Within PET-OMat-S (machine-learned potential), Ag2RhAu (Cmmm) is found to have an average volume per atom of 16.8 Å^3/atom.
tetragonal CsIF (#139) was studied in HSE06, where its average volume per atom equals 35.3 Å^3/atom.
Within MACE-MPA-0+D3(BJ) (machine-learned potential), monoclinic K₄Si₂AsP₃ (#8) is found to have an average volume per atom of 26.7 Å^3/atom.
trigonal NbFe₃Ga₂ (#164) was studied in r²SCAN (remark: doubtful), where its average volume per atom equals 13.6 Å^3/atom.
Within r²SCAN, Ba3Cu2O5 (Immm) is found to have an average volume per atom of 16.2 Å^3/atom.
Within PBEsol, tetragonal Ni₆Zn₂C (#123) is found to have an average volume per atom of 10.5 Å^3/atom.
Within HSE06, monoclinic Cu₃AgZn₂Si₂S₈ (#5) is found to have an average volume per atom of 19.0 Å^3/atom.
Within r2SCAN+D3(BJ), triclinic Mo₄S₆TeSe (#1) is found to have an average volume per atom of 19.2 Å^3/atom.
orthorhombic Cu₂ZnSnSe₂Te₂ (#42) was studied in r²SCAN, where its average volume per atom equals 25.9 Å^3/atom.
cubic Be₃CdS₄ (#215) was studied in PET-MAD-S 1.6 (machine-learned potential), where its average volume per atom equals 16.9 Å^3/atom.
Within PBEsol, orthorhombic Ru₃PtCu₂Al₂ (#69) is found to have an average volume per atom of 13.0 Å^3/atom.
cubic Ca₃FeO₄ (#221) was studied in PBEsol, where its average volume per atom equals 12.5 Å^3/atom.
TaNbMoWSe8 (Pm) was studied in GFN1-xTB (tight binding) (remark: doubtful: it relaxed to a cell whose proportions differ from the given one's by over 8%), where its average volume per atom equals 18.5 Å^3/atom.
Hf3AuCu2Zn3 (P-62m) was studied in r²SCAN, where its average volume per atom equals 16.4 Å^3/atom.
In the lab, V5S4 (I4/m) shows a volume of 14.47 Å³/atom (diffraction). V5S4 (I4/m) was studied in PBEsol, where its average volume per atom equals 13.6 Å^3/atom.
tetragonal Sn₂Si₃C₂Ge₃ (#119) was studied in MACE-MPA-0 (machine-learned potential) (remark: doubtful: it relaxed to a cell whose proportions differ from the given one's by over 8%), where its average volume per atom equals 18.8 Å^3/atom.
Within HISS, CaMgTi4O8 (Amm2) is found to have an average volume per atom of 10.2 Å^3/atom.
Within PBEsol, trigonal CsMnVCl₆ (#149) is found to have an average volume per atom of 29.7 Å^3/atom.
Within PBEsol, tetragonal Hf₃MnRu₂ (#123) is found to have an average volume per atom of 16.0 Å^3/atom.
Sc3BiSbTe (C2) was studied in PBEsol, where its average volume per atom equals 25.1 Å^3/atom.
FeRh4Si2 (R-3m) was studied in PBEsol, where its average volume per atom equals 13.5 Å^3/atom.
Within PBEsol, orthorhombic Pb₄Sn₄Se₅STe₂ (#42) is found to have an average volume per atom of 28.2 Å^3/atom.
Within r²SCAN, Ag2SnSe3 (Imm2) is found to have an average volume per atom of 27.8 Å^3/atom.
cubic Pd₂AuZn (#225) was studied in PBEsol, where its average volume per atom equals 14.9 Å^3/atom.